Calculated properties

Calculations on rutile MnO2 with PBE (remark: not the ground state) yield a maximum atom-resolved spin moment of 2.710 Bohr magnetons. In experiments on it, the ordered moment is 2.34 μB (rutile, for Mn, neutron scattering). With PBE+SOC, we obtain for tetragonal Ni2LuB2C (I4/mmm, no. 139) an electronic density of states near the Fermi level (within about 0.2 eV) of 0.506 states/eV per atom. Calculations on orthorhombic Nd4PbSrO8 (Amm2, no. 38) ((010) biaxial strain, ε = +1.5%) with PET-OMat-S (machine-learned potential) yield a ΔE vs. the undeformed cell of 4.743 meV per atom and a mean biaxial stress (tension positive) of 2.862 GPa. With r2SCAN, we obtain for hexagonal Co6HfGe3Si3 (P-6m2, no. 187) (at 6 GPa) a mean atomic volume of 12.0 A^3/atom. Calculations on anatase TiO2 (I41/amd) with SevenNet-l3i5 (machine-learned potential) yield a ΔH_f of -3.05 eV/atom. When it is measured, the formation enthalpy is -938.7 kJ/mol (298 K, NIST-JANAF thermochemical tables). With PET-MAD-S 1.6 (machine-learned potential), we obtain for rhombohedral ordered OsIn0.5Ga0.5Zn2 (R-3m, no. 166) a mean atomic volume of 14.7 A^3/atom. With PBEsol, we obtain for orthorhombic FeNa2O4 (Cmcm, no. 63) a total magnetic moment per atom of 0.29 μB/atom. With r2SCAN, we obtain for wurtzite AlP (P63mc, no. 186) ((11-20) biaxial strain, ε = -3.6%) (remark: doubtful) a reciprocal of the direction-averaged inverse hole effective mass of 0.592 mₑ. Calculations on rhombohedral Zr3Si3N8 (R3, no. 146) ((0001) biaxial strain, ε = -1.2%) with HSE06@PBE yield a calculated minimum direct band gap of 3.861 eV. With PET-OMAD-S (machine-learned potential), we obtain for orthorhombic Nb3HfSi4 (Pmmn, no. 59) (remark: without LO-TO splitting) a highest phonon wavenumber at q = 0 (without LO–TO splitting) of 390 cm-1. Calculations on Pb3SnC2 (P-3m1) with PBEsol yield a ΔH_f of 0.94 eV/atom. Calculations on SiGe (P-3m1) with revPBE yield a mean atomic volume of 22.4 A^3/atom.